First-principles data

Compound; Symmetry; Case; Theory; Remark; ω_max(Γ) [cm^-1]; experimental value
ordered Ge0.5Sn2.5N4; #82; -; DFT (PBE); without LO-TO splitting; 719; -
KAgTe; #129; -; PET-MAD-S 1.6+D3(BJ) (machine-learned potential); without LO-TO splitting; 140; -
Mo6PtAl; #200; -; DFT (PBEsol); without LO-TO splitting; 337; -
PtNiAl2; #123; +3.38% shear strain between [010] and [001]; CHGNet 0.3.0 (machine-learned potential); without LO-TO splitting; 329; -
Sc6BiSb; #187; -; SevenNet-l3i5 (machine-learned potential); without LO-TO splitting; 206; -
Zr2N2O; #139; -; DFT (PBEsol); without LO-TO splitting; 757; -
GaBSb2; #12; -; SevenNet-0 (machine-learned potential); without LO-TO splitting; 423; -
SrRu2As2; #139; -; r2SCAN meta-GGA; without LO-TO splitting; 279; -
Zr3Te2S; #155; +1.6% biaxial strain in the (0001) plane, other dimensions held; BLYP; without LO-TO splitting; 216; -
Sn2Si; P3m1; -; PET-OMat-S (machine-learned potential); without LO-TO splitting; 320; -
Ge3C; #156; -; DFT (PBEsol); without LO-TO splitting; 600; -
TlCaF3; #221; on the lattice of CsCaF3; DFT (PBEsol); without LO-TO splitting; 375; -
alpha-Li2O; -; +3.6% biaxial strain in the (001) plane; DFT (PBEsol); without LO-TO splitting; 543; unstrained Li2O (antifluorite, Fm-3m): highest zone-centre phonon 520 cm⁻¹ (powder, Raman spectroscopy)
CsAlSTe; #25; -; MACE-MPA-0 (machine-learned potential); without LO-TO splitting; 340; -
Mo2CuAl; #123; -; DFT (PBE); without LO-TO splitting; 330; -
CdBe3SSe3; #160; -; DFT-LDA; without LO-TO splitting; 545; -
Mg6GaSb; Pmm2; -; PET-OMAD-S (machine-learned potential); without LO-TO splitting; 244; -
2H-GaP; -; -; PET-OMat-S+D3(BJ) (machine-learned potential); without LO-TO splitting; 363; GaP (F-43m): highest zone-centre phonon 364.2 cm⁻¹ (far-infrared ellipsometry)
Ti2Ga; P63/mmc; at 7.5 GPa; r2SCAN meta-GGA; without LO-TO splitting; 325; -
HfPtS4; #10; -2% uniaxial strain along [100]; PBE+D3(BJ); without LO-TO splitting; 350; -
IrPd3GeSi3; #6; -; SevenNet-0 (machine-learned potential); without LO-TO splitting; 329; -
Rh3Si2; #164; -; r2SCAN meta-GGA; without LO-TO splitting; 365; -
Ti2Ru2CN; #119; -; PET-OMat-S (machine-learned potential); without LO-TO splitting; 600; -
cubic LaAlO3; Pm-3m; +0.8% biaxial strain in the (001) plane; DFT (PBE); without LO-TO splitting; 671; -
Cd2ZnBr6; #164; -; PBE+D3(BJ); without LO-TO splitting; 195; -
AgSn; #221; -; DFT (PBEsol); without LO-TO splitting; 91; -
Cu3Au-type PaIr3; -; +1.2% biaxial strain in the (001) plane; r2SCAN meta-GGA; without LO-TO splitting; 163; -
AlN; -; atomically thin sheet; r2SCAN meta-GGA; "doubtful; without LO-TO splitting"; 892; -
PbSnSeTe; #160; -1.2% biaxial strain in the (0001) plane; DFT (PBEsol); without LO-TO splitting; 124; -
zinc blende ZnS; -; +1% biaxial strain in the (001) plane, other dimensions held; DFT (PBE); without LO-TO splitting; 260; unstrained ZnS (F-43m): highest zone-centre phonon 276.9 cm⁻¹ (inelastic neutron scattering at room temperature)
ordered SnSe1.25S0.75; #8; +4.5% uniaxial strain along [001]; PBE+D3(BJ); without LO-TO splitting; 299; -
HfSnO4; #65; +1% biaxial strain in the (001) plane; DFT (PBE); without LO-TO splitting; 721; -